{"formula": "rock salt manganese(II) oxide", "xc": "revTPSS", "remark": "without LO-TO splitting", "top optical phonon [cm-1]": 288, "observed": "highest zone-centre phonon = 292 cm⁻¹ (antiferromagnetic, rhombohedrally distorted rocksalt, single crystal, 5 K, far-infrared reflectivity)"}
{"formula": "α-tin", "sg": "Fd-3m", "xc": "revPBE+D3", "isotropic shear modulus [GPa]": 21.8, "isotropic Young's modulus [GPa]": 55.4, "isotropic Poisson's ratio": 0.268, "elastic constant C11 [GPa]": 59.5, "elastic constant C12 [GPa]": 30.0, "elastic constant C13 [GPa]": 30.0, "observed": "C11 = 69 GPa (cubic, single crystal), C12 = 29.3 GPa (gray tin); Sn (I41/amd): shear modulus = 18.4 GPa (cast), Young's modulus = 44.3 GPa (tensile); Sn (beta (white tin), I41/amd): Poisson's ratio = 0.33"}
{"formula": "chromium tetraphosphide", "sg": "C2/c", "xc": "PBE+D3", "longitudinal speed of sound [km/s]": 8.39, "transverse speed of sound [km/s]": 5.23, "Debye temperature [K]": 694}
{"formula": "cubic BaF2", "sg": "Fm-3m", "xc": "PBE0", "remark": "without LO-TO splitting", "top optical phonon [cm-1]": 237, "observed": "highest zone-centre phonon = 240.9 cm⁻¹ (fluorite, single crystal, 300 K, Raman spectroscopy)"}
{"formula": "K2CuNbS4", "sg": "Fddd", "xc": "rVV10", "energy of formation [eV/atom]": -1.12}
{"formula": "K2EuGeSe5", "sg": "P2_1/c", "xc": "r²SCANh", "calculated band gap [eV]": 1.20, "observed": "band gap = 1.84 eV (monoclinic)"}
{"formula": "Ni3V2O8", "sg": "Cmce", "xc": "r²SCAN+rVV10", "net moment [μB/atom]": 0.15}
{"formula": "A-type praseodymium(III) oxide", "xc": "PBE0", "lattice constant a [Å]": 3.885, "lattice constant c [Å]": 6.085, "observed": "a = 3.85, c = 6 Å (A-type (hexagonal La2O3 type))"}
{"formula": "A15 Mo3Si", "sg": "Pm-3n", "xc": "PBE0", "volume [Å³/atom]": 14.3, "observed": "volume = 14.64 Å³/atom (diffraction)"}
{"formula": "spinel CdCr2O4", "sg": "Fd-3m", "xc": "PBEsol", "remark": "of the electrons alone, at long wavelengths", "refractive index": 2.54, "birefringence": 0.000}
{"formula": "Pb3BiV3O12", "sg": "Cc", "xc": "AM05", "lattice constant a [Å]": 10.856, "lattice constant b [Å]": 15.356, "lattice constant c [Å]": 9.392, "cell angle β [degrees]": 125.31}
{"formula": "sodium bromate", "sg": "P2_13", "xc": "MS2", "volume [Å³/atom]": 15.0, "observed": "volume = 15.09 Å³/atom (diffraction)"}